Calculated properties

Tersoff (force field) gives ordered Ge0.75Si0.25 [P3m1] ([1-100], [0001] shear strain component = +5.4%) (remark: without LO-TO splitting) a top zone-centre optical mode of 438 cm-1.
PET-OMat-S (machine-learned potential) gives Y2Sc5GaN8 [C222] (remark: without LO-TO splitting) a top zone-centre optical mode of 670 cm-1.
rev-vdW-DF2 gives γ-GaSe [R3m] (+1.2% biaxial strain in the (0001) plane) (remark: without LO-TO splitting) a top zone-centre optical mode of 292 cm-1. In experiments on unstrained GaSe (γ, R3m), the highest zone-centre phonon is 307.4 cm⁻¹ (single crystal, 298 K, A1 mode, Raman scattering).
DFT-r2SCAN gives hcp cobalt metal [P6_3/mmc] ((0001) plane strained biaxially by +2.4%) (remark: doubtful: the result may have an error that comes from the set-up or the analysis; without LO-TO splitting) a top zone-centre optical mode of 123 cm-1.
PET-OMat-S (machine-learned potential) gives ordered CdSe0.8Te0.2 [C2/m] (remark: without LO-TO splitting) a top zone-centre optical mode of 147 cm-1.
DFT-PBEsol gives ordered CdS0.5Se0.5 [P4/mmm] (uniaxial [001] strain of +0.8%) (remark: without LO-TO splitting) a top zone-centre optical mode of 193 cm-1.
DFT-PBEsol gives anti-Ruddlesden-Popper Ca4Sb2O [I4/mmm] (-1% biaxial strain in the (001) plane) (remark: without LO-TO splitting) a top zone-centre optical mode of 369 cm-1.
DFT-PBE predicts that spinel tricobalt tetraoxide (remark: doubtful; without LO-TO splitting) has a top zone-centre optical mode of 610 cm-1. When Co3O4 (Fd-3m) is measured, the highest zone-centre phonon is 697 cm⁻¹ (spinel, powder, Raman).
MACE-MPA-0 (machine-learned potential) gives ZrMo2N3 [C2/m] (remark: without LO-TO splitting) a top zone-centre optical mode of 513 cm-1.
Tersoff (force field) predicts that SiGe [Pmma] (+1% biaxial strain in the (010) plane) (remark: without LO-TO splitting) has a top zone-centre optical mode of 495 cm-1. As measured, Si0.5Ge0.5 (diamond-type random alloy, Fd-3m) has a highest zone-centre phonon of 490 cm⁻¹ (film, 300 K, Raman scattering).
DFT-PBEsol gives LuInGa2O6 [P-3m1] (-3% (0001) biaxial strain, out-of-plane dimension fixed) (remark: without LO-TO splitting) a top zone-centre optical mode of 724 cm-1.
DFT-PBE predicts that a sheet of SnSe2 (+3% biaxial strain in its plane) (remark: without LO-TO splitting) has a top zone-centre optical mode of 236 cm-1.
SevenNet-0 (machine-learned potential) predicts that Ru2Nb3C2N3 [Amm2] (remark: without LO-TO splitting) has a top zone-centre optical mode of 529 cm-1.
PET-OMat-S (machine-learned potential) predicts that ilmenite zinc tin trioxide (remark: without LO-TO splitting) has a top zone-centre optical mode of 584 cm-1.
MACE-MPA-0 (machine-learned potential) predicts that CrN [P-6m2] (remark: without LO-TO splitting) has a top zone-centre optical mode of 406 cm-1. Measurements on CrN (Fm-3m) find a highest zone-centre phonon of 403 cm⁻¹ (film, 300 K, far-infrared ellipsometry).
MACE-MPA-0 (machine-learned potential) gives Na2AgI3 [P-3m1] (remark: without LO-TO splitting) a top zone-centre optical mode of 184 cm-1.
DFT-PBEsol predicts that YHf2Zr [Pmm2] (uniaxial [001] strain of +3.6%, laterally clamped) (remark: without LO-TO splitting) has a top zone-centre optical mode of 161 cm-1.
DFT-r2SCAN gives AuCd [Pm-3m] (constrained to the AuZn lattice) (remark: without LO-TO splitting) a top zone-centre optical mode of 186 cm-1.
MACE-MPA-0 (machine-learned potential) gives In2GeSiO7 [Cm] (remark: without LO-TO splitting) a top zone-centre optical mode of 1009 cm-1.
MACE-MPA-0 (machine-learned potential) gives Ag2LaNdO4 [I-4m2] (remark: without LO-TO splitting) a top zone-centre optical mode of 342 cm-1.
MACE-MPA-0 (machine-learned potential) predicts that HfTi3O8 [Immm] (remark: without LO-TO splitting) has a top zone-centre optical mode of 766 cm-1.
DFT-PBE gives BiGaAl2Sb4 [P-4m2] (remark: without LO-TO splitting) a top zone-centre optical mode of 302 cm-1.
DFT-PBEsol predicts that CaCu5-type SrCu5 [P6/mmm] (-3% biaxial strain in the (0001) plane, other dimensions held) (remark: without LO-TO splitting) has a top zone-centre optical mode of 279 cm-1.
SevenNet-0 (machine-learned potential) gives Ba3O2Te [I4/mmm] (remark: without LO-TO splitting) a top zone-centre optical mode of 353 cm-1.